Simulation summary

monoclinic VNi (P2₁/m), -1.6% uniaxial strain along [010] by OFR2 -> volume per atom 11.5 A^3/atom
rhombohedral magnesium selenide (MgSe) (R3m) by PET-MAD-S 1.6 (machine-learned potential) -> volume per atom 26.4 A^3/atom
VAu2 (I4/mmm) by PET-OMat-S (machine-learned potential) (remark: not the ground state) -> volume per atom 16.8 A^3/atom; vs measured: VAu2 (Cmcm): volume = 15.93 Å³/atom (diffraction)
hexagonal phosphorus trichloride (PCl₃) (P6₃) by rVV10 (remark: doubtful) -> m_e* 2.37 m_0
rhombohedral ordered Hg₀.₂₅Zn₀.₇₅Se₀.₂₅Te₀.₇₅ (R3m), at 1 GPa by Stillinger-Weber (force field) -> volume per atom 27.5 A^3/atom
rhombohedral KLi₂Sb (R3̄m) by MACE-MPA-0+D3(BJ) (machine-learned potential) -> modulus of rigidity (Hill average) 15.49 GPa, Young's modulus E in the Hill approximation 37.34 GPa, second-order elastic constant C11 78.07 GPa, second-order elastic constant C12 17.04 GPa, second-order elastic constant C13 3.81 GPa, second-order elastic constant C33 22.56 GPa
Mg2GeSe4 (I-42m) by LDA -> frequency of the lowest Γ-point optical mode (negative values denote imaginary frequencies) 61.24 cm⁻¹, mean clamped-ion dielectric constant 5.847, static refractive index n(0) averaged over directions 2.418, n_e − n_o 0.016
TiMnAu4 (C2/m) by r²SCAN -> ρ_calc 14.60 g/cm^3, average nearest-neighbor distance 2.785 Å, lattice parameter along the a axis 9.273 Å, b lattice parameter 3.394 Å, c lattice constant 6.923 Å, lattice angle β of the conventional cell 111.6 °
In2AlGaSe4 (P1) by PBEsol -> volume per atom 25.8 A^3/atom
cubic PtAg₃ (Pm3̄m), at 2 GPa by LDA -> volume per atom 15.4 A^3/atom
tetragonal BaAg₂Cl₈ (I422) by r²SCAN -> enthalpy of formation -1.06 eV per atom
BeLiAgGeS4 (I-4) by PET-MAD-S 1.6 (machine-learned potential) -> second-order elastic constant C44 27.25 GPa, Poisson's ratio (Voigt–Reuss–Hill average) 0.303, polycrystalline longitudinal sound velocity 5.180 km s⁻¹, v_t (polycrystal) 2.753 km s⁻¹, Debye temperature Θ_D from the average sound velocity 343.0 K